With PET-OMAD-S (machine-learned potential), we obtain for ZrTi2N3 (Immm) a modulus of rigidity (Hill average) of 140.0 GPa, an isotropic Young's modulus in the Voigt–Reuss–Hill (VRH) scheme of 355.6 GPa, a Poisson's ratio (Voigt–Reuss–Hill average) of 0.270, a speed of sound (longitudinal, polycrystalline) of 8.451 km/s, a transverse elastic wave velocity in the polycrystal of 4.744 km/s and a θ$_D$ from the mean sound velocity of 725.0 K.
With SevenNet-l3i5 (machine-learned potential), we obtain for CCoMnTe (Pmn2$_1$) a modulus of rigidity (Hill average) of 34.90 GPa and an isotropic Young's modulus in the Voigt–Reuss–Hill (VRH) scheme of 94.36 GPa.
With CHGNet 0.3.0 (machine-learned potential), we obtain for zinc-blende InP (F-43m) a modulus of rigidity (Hill average) of 15.87 GPa, an isotropic Young's modulus in the Voigt–Reuss–Hill (VRH) scheme of 42.53 GPa, an elastic stiffness coefficient c$_{11}$ of 62.52 GPa, an elastic stiffness coefficient c$_{12}$ of 35.32 GPa, an elastic stiffness coefficient c$_{44}$ of 17.58 GPa and a Poisson's ratio (Voigt–Reuss–Hill average) of 0.340. When it is measured, the shear modulus is 34.3 GPa (isotropic average of measured elastic constants), the Young's modulus is 92 GPa (zincblende, single crystal, 300 K, any direction within (111) plane, derived from measured elastic constants, ultrasound velocity), the C11 is 102.2 GPa (single crystal, 298 K), the C12 is 56.1 GPa (zincblende, 300 K), the C44 is 46 GPa and the Poisson's ratio is 0.369 (zincblende, 300 K, stress and strain within {111} plane; derived from measured elastic constants, ultrasonic wave velocity).
With PBEsol, we obtain for Al$_2$AsGa$_4$P$_5$ (Cm) a modulus of rigidity (Hill average) of 47.70 GPa, an isotropic Young's modulus in the Voigt–Reuss–Hill (VRH) scheme of 120.0 GPa, a Poisson's ratio (Voigt–Reuss–Hill average) of 0.258 and an empirically predicted hardness H$_V$ of 7.203 GPa.
With PET-MAD-S 1.6 (machine-learned potential), we obtain for AsGa$_2$InP$_2$ (Imm2) a modulus of rigidity (Hill average) of 40.22 GPa and an isotropic Young's modulus in the Voigt–Reuss–Hill (VRH) scheme of 100.8 GPa.
With SevenNet-l3i5 (machine-learned potential), we obtain for NiPdTe$_4$ (C2/m) a modulus of rigidity (Hill average) of 15.71 GPa and an isotropic Young's modulus in the Voigt–Reuss–Hill (VRH) scheme of 42.43 GPa.
With PET-OMAD-S (machine-learned potential), we obtain for GeN$_8$Si$_4$Sn (Pm) a modulus of rigidity (Hill average) of 78.33 GPa, an isotropic Young's modulus in the Voigt–Reuss–Hill (VRH) scheme of 205.2 GPa, a highest Gamma-point phonon wavenumber of the calculated cell of 994.0 cm-1, a mixing energy relative to GeSi$_5$N$_8$ and GeSn$_5$N$_8$ in the Pm structure of 90.71 meV per atom, a Poisson's ratio (Voigt–Reuss–Hill average) of 0.310 and an empirically predicted hardness H$_V$ of 11.83 GPa.
Calculations on CdMg$_3$O$_4$ (P$\bar{4}$3m) with MACE-MPA-0+D3(BJ) (machine-learned potential) yield a modulus of rigidity (Hill average) of 36.85 GPa, an isotropic Young's modulus in the Voigt–Reuss–Hill (VRH) scheme of 99.14 GPa, a highest Gamma-point phonon wavenumber of the calculated cell of 519.5 cm-1, a mixing energy relative to CdO and MgO in the F$\bar{4}$3m structure of 11.75 meV per atom, a Poisson's ratio (Voigt–Reuss–Hill average) of 0.345 and a speed of sound (longitudinal, polycrystalline) of 6.241 km/s.